First-principles data

crystal  space group  system  method  remark  calculated band gap [eV]  experimental value
CoGe8Mo3  C2/m  -  DFT (r2SCAN)  -  0.00  -
CuTa26  Im-3m  non-spin-polarized  DFT (r2SCAN)  -  0.00  -
Be2S24Zn23  Cm  -  DD-r2SCANH with spin-orbit coupling  -  3.52  -
GeInSbSi  Cc  -  hybrid DFT (HSE06)  -  0.78  -
AlGaO3  R3c  -  DD-r2SCANH with spin-orbit coupling  -  7.45  AlGaO3 (alloy, R-3c): band gap = 6.45 eV (film, XPS energy-loss onset)
TlInW2O8  P-3m1  -  hybrid DFT (HSE06)  -  5.71  -
NaS4Y  P4/nbm  -  hybrid DFT (HSE06)  -  1.89  -
AlSbSe4  I222  -  r2SCAN+rVV10  -  1.37  -
CdSSe  Pca21  -  G0W0 with spin-orbit coupling  -  2.00  -
KLi2O12Si4V  C2  -  hybrid DFT (HSE06)  -  4.71  -
MgP2Sn  Pna21  -  hybrid DFT (HSE06)  -  2.21  -
S2Si  P42/nmc  -  hybrid DFT (HSE06)  -  2.65  -
Ba2BiGaO6  Fm-3m  -  DFT (r2SCAN)  -  0.00  -
LaO9Ta3  P21/m  -  hybrid DFT (HSE06)  -  4.69  LaO9Ta3 (perovskite): band gap = 3.87 eV
Ba2Bi2O5  Pbam  -  hybrid DFT (HSE06)  -  1.69  -
AcAsSe4Sr4  P4/nmm  -  hybrid DFT (HSE06)  -  0.69  -
ordered BaGe1.5Si0.5  Imm2  -  hybrid DFT (HSE06)  -  0.00  -
GeIn2Te6  C2/c  -  r2SCANh  -  1.51  -
B8Ba23HgO24Sb8  P3m1  -  DFT (r2SCAN)  -  0.11  -
GaNaO6Si2  Pbca  -  hybrid DFT (HSE06)  -  6.38  -
O7Pa2Pb2  Fd-3m  -  hybrid DFT (HSE06)  -  2.74  -
In2MgSb4Sn  I-42m  -  hybrid DFT (HSE06)  -  0.73  -
Ga3S2Se  Cmcm  -  hybrid DFT (HSE06)  -  2.81  -
B2RuSc  Pnma  non-spin-polarized  DFT (r2SCAN)  -  0.00  -
GeSe  Pnma  non-spin-polarized  r2SCAN+D4  -  0.39  GeSe (orthorhombic distorted rocksalt, Pnma): band gap = 1.1 eV
La2ScGaO6  P21/c  -  DFT (r2SCAN)  -  4.77  -
Ba2InVO6  Fm-3m  -  hybrid DFT (HSE06)  -  3.11  -
TlInSe2  I-42d  -  DD-r2SCANH with spin-orbit coupling  -  2.41  TlInSe2 (I4/mcm): band gap = 1.18 eV (300 K, optical absorption edge)
wolframite-type GaO4Ta  P2/c  -  hybrid DFT (HSE06)  -  5.15  band gap = 4.61 eV (powder, diffuse reflectance)
BiCsMg  P4/nmm  -  hybrid DFT (HSE06)  -  1.02  -
Nd3SbTe3  P213  -  r2SCAN+rVV10  4f levels left out  0.76  -
BiZnO3  R3  -  hybrid DFT (HSE06)  -  1.47  -